With LDA, we obtain for a 2D form of Ge1 Se2 (two stacked monolayers, same orientation, selenium above deeper-lying selenium) a density of states within about 0.2 eV of the Fermi level of 0.278 states/eV per atom.
With r²SCAN, we obtain for TiVGe2 (space group Immm) an energy of formation of -0.30 eV per atom.
Calculations on intermetallic TaW3 (space group R-3m) with GGA-PBE yield an energy of formation of -0.07 eV per atom.
With SCAN, we obtain for C1 Pb1 Si1 Sn1 (space group Pmn2_1) a density of states within about 0.4 eV of the Fermi level of 0.333 states/eV per atom.
With GGA-PBEsol, we obtain for LaYBr6 (space group P-6) a density of 5.071 g/cm³, a mean distance to the nearest neighbour of 2.981 Å, a lattice constant a of 7.929 Å, a lattice constant c of 4.254 Å and a mean distance from Br to its 3 nearest neighbours of 3.037 Å.
With GGA-PBEsol, we obtain for ZrTiSiGe (space group Pm) an energy of formation of -0.85 eV per atom.
Calculations on intermetallic SnNi3 (space group Pmmn) with LDA (VWN) yield a theoretical band gap of 0.00 eV. When SnNi3 (P63/mmc) is measured, the band gap is 0 eV (metallic, no gap).
With GGA-PBEsol, we obtain for intermetallic SrCa (space group Pmmn) (2:2 superlattice) (remark: doubtful) a Drude plasma energy (mean over directions) of 2.220 eV and a resistivity times mean free path, ρλ (mean over directions) of 30.92 10⁻¹⁶ Ω m².
With PET-OMat-S (machine-learned potential), we obtain for Hf2ZrCBN (space group Pm) (1 + 1 superlattice) a bulk modulus of 206 GPa.
With PBE+D3(BJ), we obtain for a 2D form of Bi1 Sb1 Se3 (two monolayers in the same orientation, selenium above antimony) (remark: doubtful) an electron affinity of 4.91 eV.
Calculations on Cd1 Se1 Te1 Zn1 (space group Pmm2) (3:3 superlattice) with mBJ yield a theoretical band gap of 1.86 eV.
Calculations on Fe2Ni2Co (space group P4/n) (2 + 2 superlattice) with WC yield a net moment of 1.61 μB per atom.